DFT results

PbAl2O(BO3)2 [R32]
functional: r²SCAN
bulk modulus: 100 GPa

beta-lithium orthophosphate
functional: r²SCAN
shear modulus G: 46 GPa
tensile modulus: 115 GPa

chalcopyrite cadmium tin diarsenide, (101) face
functional: r2SCAN+rVV10
γ_surf: 0.69 J/m²

lanthanum metaborate [C2/c]
functional: r²SCAN
formation energy per atom: -2.98 eV/atom

Ca2CuNiN2 [Pmmm]
functional: r²SCAN
net magnetic moment μ: 0.00 Bohr magnetons per atom

C4N4S3 [P21/m], (120) face
functional: r2SCAN+rVV10
γ_surf: 0.18 J/m²

thallium hexachlorostannate [Fm-3m]
functional: r2SCAN+rVV10
computed Eg: 2.81 eV

Mg2TeO5 [Cmcm]
functional: HSE
computed Eg^dir: 4.17 eV

L21 Fe2MnAl
functional: OFR2
atomic volume: 11.0 Å^3/atom

Mn2Pt5Ga [Cmmm]
functional: r²SCAN
max. atomic moment: 4.11 μ_B
μ_0M_s: 0.91 T
abs(P(EF)): 34 %
energetic preference for ferromagnetism over the lowest-lying alternative ordering: 8.3 meV per magnetic atom

beta-diiron trioxide
functional: HSE
net magnetic moment μ: 0.00 Bohr magnetons per atom
measured: Fe2O3 (γ): saturation moment per atom 0.48 μB (0 K)

double perovskite Ba2MnMoO6
functional: HSE
computed Eg^dir: 2.27 eV

tetragonal Rb2KScF6
functional: r²SCAN
atomic volume: 18.1 Å^3/atom
measured: volume 18.27 Å³/atom (240 K, diffraction)

HfMn [Pm-3m]
functional: r²SCAN
mass density: 10.90 g/cm^3
formation energy with respect to competing phases: 138 meV atom⁻¹
atomisation energy per atom: 4.84 eV/atom
density of states at the Fermi level: 1.65 per eV per atom

cobalt(II) tellurite [Pnma]
functional: r²SCAN
net magnetic moment μ: 0.00 Bohr magnetons per atom

LiLaO2 [P21/c]
functional: HSE
computed Eg^dir: 5.47 eV

tetragonal diruthenium trisilicide, (112) face
functional: r²SCAN
ionization energy: 4.63 eV

NaCaCl3 [R-3], (01-12) face
functional: r²SCAN
γ_surf: 0.27 J/m²

chromatite (calcium chromate(VI))
functional: r²SCAN
formation energy per atom: -2.53 eV/atom
measured: formation enthalpy -1402 kJ/mol (powder, 298 K, solid/gas equilibrium)

Cu3InO6 [Cmmm]
functional: G0W0 from HSE06
minimum spin-conserving direct band gap (HSE06+G0W0): 2.24 eV
splitting between majority- and minority-spin conduction band edges in HSE06-based G0W0: 0.00 eV
HSE06+G0W0 band gap: 2.20 eV
valence band edge spin splitting (HSE06+G0W0): 0.00 eV

diaspore (aluminium oxide hydroxide) [Pnma]
functional: HSE
computed Eg^dir: 7.74 eV

chalcopyrite copper indium ditelluride
functional: r2SCAN+rVV10
atomic volume: 29.9 Å^3/atom
measured: volume 29.33 Å³/atom (diffraction)

Na2PtTe2 [Cmc21]
functional: r2SCAN+rVV10
bulk modulus: 31 GPa

CuAu-ordered GaAlAs2 [P-4m2]
functional: HSE
computed Eg^dir: 1.91 eV
computed E_gap with SO coupling: 1.73 eV

layered LiMoO2 [R-3m]
functional: r2SCAN+rVV10
net magnetic moment μ: 0.00 Bohr magnetons per atom

Cd3Al2Se6 [R3]
functional: r²SCAN
formation energy per atom: -0.86 eV/atom

spiroffite (Mn2Te3O8)
functional: r2SCAN+U
computed Eg^dir: 2.90 eV
computed E_gap with SO coupling: 2.83 eV

SrRu2B2 [Fddd]
functional: r²SCAN
computed Eg: 0.00 eV

Pt2Si [I4/mmm]
functional: r²SCAN
shear modulus G: 76 GPa
tensile modulus: 205 GPa

barium calcium carbonate [P21/m]
functional: r²SCAN
formation energy per atom: -2.44 eV/atom

calcium metagermanate wollastonite
functional: HSE
computed Eg: 5.42 eV

AgIn2SbTe2 [I-4m2]
functional: r2SCAN+rVV10
formation energy per atom: -0.28 eV/atom